First-principles data

Calculations on WO2F2 (Pmc21) with DFT-r2SCAN yield a powder d of 5.34 pm/V, a largest d with pump and harmonic polarised alike of 12.4 pm/V and a Miller ratio of 1.217 pm/V.
With DFT-r2SCAN, we obtain for InAsO4 (#141) a highest phonon frequency of 944 cm-1, a highest longitudinal phonon frequency at gamma of 927 cm-1, a mean phonon frequency of 388 cm-1, a Debye temperature of the mean phonon frequency of 745 K, a widest phonon gap of 240 cm-1 and a zero point energy of 72.2 meV/atom.
With r²SCAN+U, we obtain for harmunite (CaFe2O4) (evaluated at temperature T = 300 K) a frequency below which heat is carried in 100 nm grains (50%) of 117 cm-1 and a frequency below which heat is carried in 100 nm grains (90%) of 258 cm-1.
With DFT-r2SCAN, we obtain for LiNbO3-type MgTiO3 (evaluated at temperature T = 600 K) a frequency below which heat is carried (50%) of 119 cm-1 and a frequency below which heat is carried (90%) of 300 cm-1.
With DFT-r2SCAN, we obtain for BiIrO4 (#14) a net magnetic moment of 0.0 μB/atom.
Calculations on Co(H2PO4)2·2H2O (#14) with r²SCAN+U+rVV10 yield a vibrational free energy (50 K) of 173 meV/atom, a vibrational free energy (100 K) of 172 meV/atom, a vibrational free energy (200 K) of 166 meV/atom, a vibrational free energy (298 K) of 155 meV/atom, a vibrational free energy (600 K) of 100 meV/atom and a vibrational free energy (1000 K) of -16 meV/atom.
Calculations on Ca2VO3 (P-3m1) (at 600 K) with r²SCAN+U yield a lattice thermal conductivity (a) of 12 W/(m K), a lattice thermal conductivity (b) of 12 W/(m K) and a lattice thermal conductivity (c) of 11 W/(m K).
Calculations on LaCu3Te3 (R-3) with r²SCAN and r²SCAN+rVV10 yield an electronic permittivity of 11.7, an ionic permittivity of 5.51, a refractive index of 3.43, a birefringence of 0.156, a reflectance below the gap of 0.300 and an electronic polarisability of 32.6 Å³ per formula unit.
With PBEsol+SOC, we obtain for LaRhSn (#189) a plasma energy (a) of 2.5 eV and a plasma energy (c) of 2.8 eV.
With DFT-r2SCAN, we obtain for the Cu 2p photoelectron line of Cu7Ag (#225) (reference: copper, in space group 225) a binding energy from the Fermi level of 932.74 eV, a binding energy shift of 0.04 eV, an initial state part of the shift of -0.06 eV and a screening part of the shift of 0.10 eV.
Calculations on Sn3Ge (#115) (evaluated at temperature T = 300 K) with DFT-r2SCAN yield a median free path (heat carriers) of 270 nm, a median speed (heat carriers) of 2.0 km/s and a median lifetime (heat carriers) of 130 ps.
Calculations on holes in Ba2CuScO4 (P4/mmm) with HSE06+SOC yield a Seebeck coefficient at 300 K (doping 1e+18 per cm³) of 611 μV/K, a Seebeck coefficient at 300 K (doping 1e+19 per cm³) of 418 μV/K, a Seebeck coefficient at 300 K (doping 1e+20 per cm³) of 259 μV/K and a Seebeck coefficient at 300 K (doping 1e+21 per cm³) of 172 μV/K.
Calculations on electron transport in PbFCl-type PrOCl with r²SCAN+SOC yield a Seebeck coefficient at 600 K (doping 1e+18 per cm³) of -501 μV/K, a Seebeck coefficient at 600 K (doping 1e+19 per cm³) of -305 μV/K and a Seebeck coefficient at 600 K (doping 1e+20 per cm³) of -130 μV/K.
With DFT-r2SCAN, we obtain for calcite-type InBO3 (R-3c) (at 600 K) a median free path (heat carriers) of 23 nm, a median speed (heat carriers) of 3.3 km/s and a median lifetime (heat carriers) of 5.7 ps.
Calculations on GaZrMoO6 (#102) with r²SCAN+U yield a rms displacement at 298 K (Ga, c) of 0.062 Å, a rms displacement at 298 K (Ga, perpendicular to c) of 0.071 Å, a rms displacement at 298 K (Zr, c) of 0.066 Å, a rms displacement at 298 K (Zr, perpendicular to c) of 0.079 Å, a rms displacement at 298 K (Mo, c) of 0.057 Å and a rms displacement at 298 K (Mo, perpendicular to c) of 0.061 Å.
Calculations on BiS2 (#4) with r²SCAN+rVV10 and r²SCAN yield a largest longitudinal e of 0.39 C/m², a largest longitudinal d of 5.7 pC/N, a largest shear d of 7.0 pC/N, a size of hydrostatic d of 5.0 pC/N, a largest longitudinal g of 28.7 mV m/N and a largest thickness coupling k2 of 1.0 %.
With r²SCAN+rVV10, we obtain for α-Mg3Bi2 a percent change of axes for 1 percent of volume (a) of 0.32 and a percent change of axes for 1 percent of volume (c) of 0.36.
Calculations on La4Rh3 (I-43d) with DFT-r2SCAN yield a vibrational free energy (50 K) of 13 meV/atom, a vibrational free energy (100 K) of 3 meV/atom, a vibrational free energy (200 K) of -32 meV/atom, a vibrational free energy (298 K) of -79 meV/atom, a vibrational free energy (600 K) of -269 meV/atom and a vibrational free energy (1000 K) of -580 meV/atom.
When BaZrS3 (distorted perovskite (GdFeO3 type), Pnma) is measured, the static permittivity is 80 (single crystal, impedance spectroscopy). Calculations on cubic perovskite BaZrS3 with r²SCAN and r²SCAN+rVV10 yield a static dielectric constant of 228.
Calculations on electron transport in K3ZnH5 (#140) with r²SCAN+SOC yield a highest power factor over relaxation time (300 K) of 12 ×10¹⁰ W/(m K² s), a highest power factor over relaxation time (600 K) of 32 ×10¹⁰ W/(m K² s) and a highest power factor over relaxation time (900 K) of 55 ×10¹⁰ W/(m K² s).
Calculations on Cd2Os(CN)6 (#162) with DFT-r2SCAN yield a mean longitudinal polar phonon of 32 meV.
With DFT-r2SCAN, we obtain for GaO (#92) (evaluated at temperature T = 300 K) a lattice thermal conductivity (a) of 8.0 W/(m K), a lattice thermal conductivity (b) of 8.0 W/(m K) and a lattice thermal conductivity (c) of 11 W/(m K).
Calculations on LaOBr (P4/nmm) (at 300 K) with DFT-r2SCAN yield a lattice thermal conductivity within one 100 nm grain (a) of 5.2 W/(m K), a lattice thermal conductivity within one 100 nm grain (b) of 5.2 W/(m K) and a lattice thermal conductivity within one 100 nm grain (c) of 1.5 W/(m K).
Calculations on Ge4Se3S (#2) with r²SCAN+rVV10 and r²SCAN yield a mean longitudinal polar phonon of 28 meV.